Calculated properties

At the r2SCAN meta-GGA level, V15WC8 in Cm shows a formation energy of -0.54 eV/atom.
At the r2SCAN meta-GGA level, a (031)-oriented surface of strontium silver oxide SrAg6O4 in No. 52 shows a surface energy of 0.86 J m-2.
According to r2SCAN meta-GGA, V_{Zn}^0 in calcium nickel zinc phosphide Ca2Ni7ZnP3 in No. 119 (under zinc-rich conditions) has an E_f of 2.52 eV.
According to HSE06 hybrid DFT, BNd3O9W in No. 173 has a volume of 12.9 Å3/atom.
According to HSE06 hybrid DFT, ordered Cd0.2Zn0.8Se in No. 119 has a net spin moment of 0.00 Bohr magnetons per atom.
At the r2SCAN meta-GGA level, Ti3GeO8 in P2/m shows a Wulff-shape surface energy Σγ_hkl A_hkl/ΣA_hkl of 0.968 J m-2, a largest {hkl} Wulff area fraction of 32 %, a flatness of the Wulff construction of 1.17, a particle elongation (Gibbs–Wulff construction) of 1.62, a Wadell sphericity of the Wulff polyhedron of 0.88 and a 5 nm particle formation energy of -2.851 eV/atom.
At the r2SCAN+U level, a (1-22)-oriented surface of zirconium vanadium oxide Zr15VO32 in No. 1 (remark: with the H2O split) shows an adsorption energy of H2O at a cation site of -1.47 eV and a relative energy of adsorption ΔEad(H2O) − ΔEad(NH3) at a surface metal or metalloid ion of -0.24 eV.
At the r2SCAN meta-GGA level, the (11-1) surface of Ca2Ir2Si in C2/c shows a r2SCAN-calculated oxygen adsorption energy ΔE_O of -1.32 eV, a r2SCAN-calculated carbon adsorption energy ΔE_C of 2.03 eV and a r2SCAN adsorption energy of C relative to that of O of 3.343 eV.
According to r2SCAN meta-GGA, NbAu2 in P6/mmm has a volume of 17.2 Å3/atom. In experiments on it, the volume is 16.69 Å³/atom (diffraction).
At the G0W0@r2SCAN (with r2SCAN's spin-orbit coupling added) level, HgGa4As4Se in R3m shows a calculated minimum direct band gap (G0W0+SOC) of 0.88 eV and a calculated energy difference between the lowest direct and fundamental quasiparticle gaps (G₀W₀ including spin–orbit coupling) of 0.00 eV.
According to r2SCAN meta-GGA, Na3POS3 in Cmc21 has a bulk modulus B of 30 GPa.
According to r2SCANh, Ba8Pt7ZrTe8O48 in P312 has a volume of 15.4 Å3/atom.
According to r2SCAN meta-GGA, the (010) surface of TaMnB3 in Cmcm (remark: on (010), next to Mn) has a DFT-r2SCAN energy of side-by-side H2O dissociation products of -0.32 eV.
According to HSE06 hybrid DFT, the barium rhodium silver hydride BaRhAgH6 in No. 216 has a calculated Eg^dir of 4.44 eV.
According to r2SCAN meta-GGA, intermetallic Hf3Pd3Al2 in No. 193 has a net spin moment of 0.00 Bohr magnetons per atom.
According to r2SCAN meta-GGA, hexagonal perovskite Ba3Ir2NiO9 has a calculated density of 8.15 g/cm3, a formation energy ΔEcp relative to the most competing phases of 14 meV/atom, a cohesive energy of the solid of 5.23 eV/atom and a density of states at the Fermi level of 0.47 per eV per atom.